Computed values

Crystal & Symmetry & System & Functional & Remark & Computed energy band gap [eV] & measured \\
\hline
GaAlNP(110) slab & Pmc2$_{1}$, no. 26 & 6.1 Å slab & HISS & - & 3.7 & - \\
Ra$_{2}$SrPo$_{3}$(10$\bar{1}$0) slab & P$\bar{3}$m1, no. 164 & 17.4 Å slab & HISS & - & 1.5 & - \\
Cd2Hg3STe4 & Cm & (010) surface, 4.5 Å film & r2SCAN & - & 1.9 & - \\
UN$_{2}$ (uranium dinitride) & Fm$\bar{3}$m, no. 225 & - & HSE06 & - & 1.5 & - \\
TbTaO4 & C2/c & - & HSE12 & - & 5.3 & band gap = 4.0 eV (optical transmittance) \\
Nb2Co2GaSb & I-42d & - & r2SCAN & - & 1.0 & - \\
CaCu$_{2}$In & Pmma, no. 51 & - & HISS & - & 0.0 & - \\
Be$_{2}$Zn$_{2}$Te$_{3}$S & Cm, no. 8 & - & evGW0@r²SCAN & - & 2.2 & - \\
CaMgGe(100) slab & Pnma, no. 62 & 11.1 Å slab & evGW0@r²SCAN & doubtful: the k-points may have missed a band edge, or a crossing of bands & 0.6 & - \\
Ti4SnC2P & P-6m2 & (11-20) surface, 7.9 Å film & HSE06 & - & 0.0 & - \\
Mg$_{5}$Zn(110) slab & P4/mmm, no. 123 & 6.7 Å slab & PBEsol & - & 0.0 & - \\
CsKCd$_{2}$Sb$_{2}$ & P$\bar{3}$m1, no. 164 & - & PBEsol & doubtful: the gap is so narrow that the bands may be crossed or inverted & 0.1 & - \\